Calculated properties

cubic AlKCs2Cl6 (Fm-3m)
functional: TASK
calculated electronic band gap: 7.50 eV

orthorhombic TaSi (Pnma), -0.5% uniaxial strain along [001]
functional: HSE06
calculated electronic band gap: 0.00 eV

trigonal BeHg2SSe2 (P3m1)
functional: HSE06
calculated electronic band gap: 0.45 eV

tetragonal Zn3Pd2Sc (P4mm)
functional: HSE06
calculated electronic band gap: 0.00 eV

tetragonal Zn4AgInLa6 (I4/mmm), -2.4% uniaxial strain along [001]
functional: HSE12
calculated electronic band gap: 0.00 eV

rhombohedral Al2LuYO6 (R-3), on the lattice of YScAl2O6
functional: HSE06
calculated electronic band gap: 6.49 eV

orthorhombic Zn4NiPtLa2 (Amm2)
functional: HSE06
calculated electronic band gap: 0.00 eV

orthorhombic AlGa2BP4 (Amm2), -1.5% uniaxial strain along [010]
functional: HSE06
calculated electronic band gap: 1.63 eV

orthorhombic Na2GeBr2Cl2 (Cmmm), +3% uniaxial strain along [010], other dimensions held
functional: rev-vdW-DF2
calculated electronic band gap: 2.82 eV

tetragonal Sr2Se3 (I41md), on the lattice of Ba2Se3
functional: mBJ
calculated electronic band gap: 1.31 eV

monoclinic LuSr2SbO6 (C2/m), on the lattice of Sr2LuBiO6
functional: WC
calculated electronic band gap: 3.12 eV

cubic BiFrN2 (Fd-3m), on the lattice of FrNbN2
functional: HSE06
calculated electronic band gap: 0.24 eV

rhombohedral Mg2SrP2O8 (R-3)
functional: LDA
calculated electronic band gap: 5.40 eV

rhombohedral AlScPAs (R3m), +1% biaxial strain in the (11-20) plane, other dimensions held
functional: HSE06
calculated electronic band gap: 1.52 eV

tetragonal SnSrK2Te4 (I-42m), -1.5% uniaxial strain along [100]
functional: HISS+SOC
calculated electronic band gap: 1.82 eV

monoclinic Sr2SbSnBi (P21/m)
functional: HISS
calculated electronic band gap: 0.18 eV

trigonal Rh2SrAs2 (P3221), on the lattice of SrRh2P2
functional: HSE06
calculated electronic band gap: 0.26 eV

Ni4InSb (C2/m)
functional: HSE06
calculated electronic band gap: 0.00 eV

orthorhombic SnPbO3 (Cmcm)
functional: HISS
calculated electronic band gap: 3.75 eV
experiment: SnPbO3 (Fd-3m): band gap = 2.8 eV (powder, UV-vis diffuse reflectance)

SrSn2S3 (C2/m)
functional: HSE06
calculated electronic band gap: 1.12 eV

orthorhombic PtRu (Pmmn)
functional: HISS
calculated electronic band gap: 0.00 eV

rhombohedral CuHg (R-3m)
functional: HSE06
calculated electronic band gap: 0.00 eV

rhombohedral ordered In0.5Ga0.25Al0.25P (R3m), on the lattice of In2GaAlAs4
functional: HSE06
calculated electronic band gap: 1.20 eV
experiment: unstrained In0.5Ga0.25Al0.25P (alloy, F-43m): band gap = 2.25 eV (disordered alloy, at direct-indirect crossover composition)

GaAl3SbAs3 (P3m1)
functional: r2SCAN
calculated electronic band gap: 0.38 eV